[AM05] Ru2FeSn in Fm-3m: net magnetic moment μ = 1.01 μB/atom [experiment: saturation moment per atom = 0.825 μB (Heusler, 77 K, in a field of 7 kOe)]
[GW (G0W0 from PBE)] ordered AlP0.5Sb0.5 in P3m1, ε_[11-20] = -1.5%, uniaxial: calculated band gap = 1.01 eV
[r2SCAN+rVV10] GeGa2Te4 in R-3m: calculated band gap = 0.00 eV
[DFT (PBE)] LaRh2B2C in I4/mmm, with the lattice vectors of LaNi2B2C: avg. NN distance rNN = 1.892 Å, mean bond length between the Rh site and its 4 nearest neighbours = 2.140 Å
[DFT-LDA] La2NF2Br in P-6m2: mean atomic volume = 19.9 A^3/atom
[MACE-MPA-0 (machine-learned potential)] Cd3SnS2Se2 in P3m1: mean atomic volume = 29.8 A^3/atom
[PW91] Sb4S3SeTe2, two-dimensional crystal (remark: doubtful): electron affinity = 4.54 eV
[DFT-LDA] hcp Cu in P63/mmc: mean atomic volume = 10.9 A^3/atom [experiment: Cu (Fm-3m): volume = 11.58 Å³/atom (diffraction)]
[DFT (PBEsol)] CaAgZn in C2/m, (001) in-plane biaxial strain of +0.75%: length of lattice vector a = 10.63 Å, length of lattice vector b = 4.586 Å, c = 7.207 Å, theoretical density = 5.540 g/cc, avg. NN distance rNN = 2.783 Å, shortest Ca nearest-neighbour distance = 3.122 Å
[DFT-LDA] GaBN2 in P-62m: CBM effective mass = 0.36 mₑ
[DFT (PBEsol)] Ta2AlC MAX phase in P63/mmc: mean atomic volume = 14.1 A^3/atom
[DFT (PBEsol)] RuSbS in P21/c, ε_[010] = -0.75%, uniaxial: first-shell Ru bond distance (max.) = 2.777 Å, average Poisson strain = 0.170 %
[r2SCAN+D4] rhombohedral perovskite BiAlO3: calculated band gap = 3.35 eV
[DFT (PBEsol)] rutile GeO2, +2.4% biaxial strain parallel to (001), zero out-of-plane strain: avg. NN distance rNN = 1.895 Å, shortest O nearest-neighbour distance = 1.895 Å, first-shell O bond distance (max.) = 1.978 Å
[DFT (PBE)] ordered ZnS0.5Se0.5 in P63mc, (0001) in-plane biaxial strain of +3% (remark: without LO-TO splitting): highest Γ-point phonon frequency = 310 1/cm
[DFT (PBE)] KRbCr2O3 in R-3m, at 3 GPa: density of electronic states g(E) within roughly 0.2 eV on either side of the Fermi level = 0.748 states/eV per atom, spin polarisation in the vicinity of the Fermi level = 55.47 %
[r2SCAN meta-GGA] ordered Sn0.5Si0.5C in P63mc, (0001) in-plane biaxial strain of -2.4%: mean atomic volume = 12.6 A^3/atom
[DFT (PBEsol)] Hf2WMo2C5 in R-3m, -3% biaxial strain in the (0001) plane, other dimensions held: calculated band gap = 0.00 eV
[PBE+D3] ordered Cs0.25K0.75Cl in Pm-3m, (001) in-plane biaxial strain of +1.6% (remark: doubtful): mean atomic volume = 32.1 A^3/atom
[PBE+U] Rb2KMn2F7 in I4/mmm: net magnetic moment μ = 0.00 μB/atom
[HSE06 hybrid DFT] CrS in P63/mmc (remark: not the ground state): calculated band gap = 0.00 eV
[PBE0] ordered Sn0.75Ge0.25O2 in I-42m, under 5 GPa: calculated band gap = 3.58 eV
[PBE+U] Ba2VFeO5 in Cc: mean atomic volume = 15.2 A^3/atom
[DFT (PBEsol)] TaW3Si3Ge in Pmm2, -1.6% biaxial strain in the (100) plane: first-shell Ta bond distance (max.) = 2.933 Å, (100) out-of-plane strain = 1.755 %
[DFT (PBEsol)] W2MoCrN4 in P-3m1, -3% uniaxial strain along [0001] (remark: doubtful: the average over energy may be far from the value at the Fermi level itself, and can even change the other way): density of electronic states g(E) within roughly 0.2 eV on either side of the Fermi level = 0.445 states/eV per atom
[DFT (PBE)] Fe4CoNi2 in R-3m: length of lattice vector a = 4.045 Å, c = 17.23 Å, theoretical density = 8.156 g/cc, avg. NN distance rNN = 2.437 Å
[DFT-LDA] SiPBr in Ima2, ε_[001] = +2%, uniaxial (remark: doubtful: it relaxed to a cell whose proportions differ from the given one's by over 8%): mean atomic volume = 24.6 A^3/atom
[DFT (PBE)] GeSiN2O in P21, +3% biaxial strain parallel to (100), zero out-of-plane strain: CBM effective mass = 0.39 mₑ
[PBE+D3(BJ)] Li4AgCl5 in R-3m (remark: doubtful: it includes the strain energy of another functional's geometry): E_form = -1.67 eV/atom
[Tersoff (force field)] Ge3Si in C2/m, -1.6% biaxial strain in the (100) plane (remark: without LO-TO splitting): highest Γ-point phonon frequency = 506 1/cm
[DFT (PBEsol)] Cd2ZnSeTe2 in P3m1, (10-10) in-plane biaxial strain of +0.8%: strain-induced change in total energy = 0.717 meV atom⁻¹, average of the two in-plane principal stresses (tension taken as positive) = 0.565 GPa
[MACE-MPA-0 (machine-learned potential)] LiBSe2 in P3m1, +3% biaxial strain in the (0001) plane (remark: without LO-TO splitting): highest Γ-point phonon frequency = 651 1/cm